Formula, Space group, System, Functional, Result, experiment
ordered In₀.₅Ga₀.₅P₀.₇₅Sb₀.₂₅, "P3m1, No. 156", -, rev-vdW-DF2, mass density 4.773 g/cm^3; ⟨d_NN⟩ 2.507 angstrom; lattice parameter a 4.122 angstrom; cell parameter along the c axis 13.80 angstrom; mean bond length between the P site and its 4 nearest neighbours 2.499 angstrom, -
Tl₄C₂Ge, "R3m, No. 160", -, rev-vdW-DF2, mass density 9.403 g/cm^3; ⟨d_NN⟩ 2.531 angstrom; lattice parameter a 3.706 angstrom; cell parameter along the c axis 40.71 angstrom; average Tl-site bond length (first coordination sphere) 2.472 angstrom, -
Ta₂SrLi₂S₇, "I4/mmm, No. 139", -, PBEsol, mass density 4.837 g/cm^3; ⟨d_NN⟩ 2.469 angstrom; lattice parameter a 4.854 angstrom; cell parameter along the c axis 20.04 angstrom; average S-site bond length (first coordination sphere) 2.481 angstrom, -
Ni, "Fm-3m, No. 225", -0.75% biaxial strain in the (001) plane, PBE, mass density 9.011 g/cm^3; ⟨d_NN⟩ 2.469 angstrom; shortest Ni–X distance (X in the first shell) 2.469 angstrom; longest Ni–neighbour distance in the first coordination sphere 2.489 angstrom; lattice strain Δd/d_0 of the (001) planes 0.829 %, "unstrained Ni (cubic, Fm-3m): density = 8.9 g/cm³ (293 K)"
Ni₉Fe, "P-6m2, No. 187", -, PBE, mass density 8.838 g/cm^3; ⟨d_NN⟩ 2.491 angstrom; lattice parameter a 2.491 angstrom; cell parameter along the c axis 20.43 angstrom; mean bond length between the Ni site and its 12 nearest neighbours 2.494 angstrom, -
In₃Ag₂, "C2/m, No. 12", at 1 GPa, PBEsol, mass density 8.951 g/cm^3; relative volume change -1.526 %, -
ordered PbS₀.₂₅Se₀.₇₅, "Pmmm, No. 47", -, PBEsol, mass density 8.213 g/cm^3; ⟨d_NN⟩ 3.008 angstrom; lattice parameter a 4.279 angstrom; b-axis length 6.058 angstrom; cell parameter along the c axis 8.563 angstrom; mean bond length between the Pb site and its 6 nearest neighbours 3.028 angstrom, -
AgCl, I41/amd, -, PBEsol, mass density 5.088 g/cm^3; lattice parameter a 6.256 angstrom, "AgCl (face centered cubic, Fm-3m): density = 5.56 g/cm³"
ordered Ge₀.₅Si₀.₅O₂, "C2, No. 5", -, PBE, mass density 2.829 g/cm^3; ⟨d_NN⟩ 1.657 angstrom; lattice parameter a 5.043 angstrom; b-axis length 8.997 angstrom; cell parameter along the c axis 8.526 angstrom; β angle of the conventional unit cell 91.30 deg, -
CsRbSnBr6, F-43m, -, PBE, mass density 3.940 g/cm^3; ⟨d_NN⟩ 2.940 angstrom; lattice parameter a 11.12 angstrom; average Br-site bond length (first coordination sphere) 2.656 angstrom, -
Lu2GaYO6, P-6m2, -, LDA, mass density 7.736 g/cm^3; ⟨d_NN⟩ 2.059 angstrom; lattice parameter a 3.558 angstrom; cell parameter along the c axis 11.84 angstrom; mean bond length between the Y site and its 5 nearest neighbours 2.120 angstrom, -
beta-TiCl3, P63/mcm, -, PBE+D3(BJ), mass density 2.743 g/cm^3; ⟨d_NN⟩ 2.401 angstrom; lattice parameter a 6.180 angstrom; cell parameter along the c axis 5.644 angstrom; mean bond length between the Ti site and its 6 nearest neighbours 2.401 angstrom, "a = 6.27, c = 5.82 Å (powder); TiCl3 (hexagonal): density = 2.64 g/cm³ (298 K)"
Sn₂Fe₆Hf₃C, "P-3m1, No. 164", -, PBEsol, mass density 11.65 g/cm^3; ⟨d_NN⟩ 2.407 angstrom; lattice parameter a 4.258 angstrom; cell parameter along the c axis 10.17 angstrom; average Hf-site bond length (first coordination sphere) 2.759 angstrom, -
Al₃Ir, "R-3m, No. 166", -, r2SCAN, mass density 7.532 g/cm^3; ⟨d_NN⟩ 2.623 angstrom; lattice parameter a 2.878 angstrom; cell parameter along the c axis 25.19 angstrom; mean bond length between the Ir site and its 6 nearest neighbours 2.567 angstrom, -
CoPdB₂, "P2₁/m, No. 11", -, PBE, mass density 8.380 g/cm^3; ⟨d_NN⟩ 1.977 angstrom; lattice parameter a 4.117 angstrom; b-axis length 3.116 angstrom; cell parameter along the c axis 5.820 angstrom; β angle of the conventional unit cell 97.10 deg, -
YCu2InO4, C2/m, -, PBEsol, mass density 5.675 g/cm^3; ⟨d_NN⟩ 1.915 angstrom; lattice parameter a 11.60 angstrom; b-axis length 3.428 angstrom; cell parameter along the c axis 5.902 angstrom; β angle of the conventional unit cell 100.1 deg, -